{"formula": "Ge2SSe", "sg": "Pmn21", "case": "+2.4% biaxial strain in the (010) plane", "xc": "HSE06@PBE", "theoretical minimum direct energy gap [eV]": 1.632, "experimental value": "unstrained Ge2SSe (alloy, Pnma): smallest direct gap 1.38 eV (polarised absorption and photoreflectance)"}
{"formula": "ZrVF6", "sg": "I4/mmm", "xc": "r2SCAN+rVV10", "magnetic moment per atom [Bohr magnetons per atom]": 0.00}
{"formula": "Ni2 Th1", "sg": "Fd-3m", "xc": "PBEsol", "lowest optical phonon frequency at Γ (imaginary shown as negative) [cm^-1]": 93.25}
{"formula": "ordered Ba0.5Sr0.5TiO3", "sg": "Fm-3m", "case": "(001)-plane biaxial strain: +1.2%", "xc": "MACE-MPA-0 (machine-learned potential)", "V/N [Å^3/atom]": 12.9}
{"formula": "spinel Co3O4", "xc": "revPBE", "remark": "doubtful: it includes the strain energy of another functional's geometry", "ΔHf [eV/atom]": -0.86, "experimental value": "formation enthalpy -891 kJ/mol"}
{"formula": "MnFe2PdNi8", "sg": "P4mm", "xc": "r²SCAN", "electronic DOS in a window of about ±0.4 eV centered on the Fermi energy [states/eV per atom]": 0.564, "spin polarization around the Fermi energy [%]": -48.66, "maximum atom-resolved spin moment [μB]": 3.708}
{"formula": "B1 Fe1 Ni1", "sg": "Fmmm", "xc": "PBEsol", "longest center-to-vertex distance in the Fe coordination polyhedron [angstrom]": 2.656}
{"formula": "Eu1 In2 Si2", "sg": "P4mm", "xc": "PBEsol", "V/N [Å^3/atom]": 27.3}
{"formula": "Mg14 Na1 V1", "sg": "P-6m2", "xc": "PBEsol", "electronic DOS in a window of about ±0.4 eV centered on the Fermi energy [states/eV per atom]": 0.524, "spin polarization around the Fermi energy [%]": 11.78, "maximum atom-resolved spin moment [μB]": 2.550}
{"formula": "C3 Ta2 V1", "sg": "Immm", "case": "(001)-plane biaxial strain: -1.2%", "xc": "r²SCAN", "longest center-to-vertex distance in the V coordination polyhedron [angstrom]": 2.167, "lattice strain Δd/d0 of the (001) planes [%]": 0.769}
{"formula": "YAl3N4", "sg": "Cmmm", "case": "+3% biaxial strain in the (001) plane, other dimensions held", "xc": "PBE", "lowest optical phonon frequency at Γ (imaginary shown as negative) [cm^-1]": -75.85, "average electronic part of the relative permittivity": 7.280}
{"formula": "As1 O3 Pb1", "sg": "Fm-3m", "xc": "SevenNet-l3i5 (machine-learned potential)", "ΔHf [eV/atom]": -1.00}
{"formula": "wurtzite Si0.5Ge0.5", "xc": "PET-MAD-S 1.6 (machine-learned potential)", "remark": "without LO-TO splitting", "top zone-centre optical mode [cm^-1]": 414, "experimental value": "Si0.5Ge0.5 (diamond-type random alloy, Fd-3m): highest zone-centre phonon 490 cm⁻¹ (film, 300 K, Raman scattering)"}
{"formula": "Se2 Zr1", "sg": "Fm-3m", "xc": "PET-OMat-S (machine-learned potential)", "V/N [Å^3/atom]": 24.0}
{"formula": "Cd1 Ce1 Ni4", "sg": "F-43m", "case": "-0.75% [001] uniaxial strain", "xc": "PET-OMat-S (machine-learned potential)", "V/N [Å^3/atom]": 14.7, "experimental value": "unstrained Cd1 Ce1 Ni4 (F-43m): volume 14.72 Å³/atom (diffraction)"}
{"formula": "ordered GeTe0.75S0.25", "case": "ultrathin sheet, ε_biax = +1.6% in plane", "xc": "PET-OMat-S (machine-learned potential)", "strain energy per atom [meV/atom]": 3.062, "average in-plane stress σ2D (+ tensile, − compressive) [N/m]": 0.632}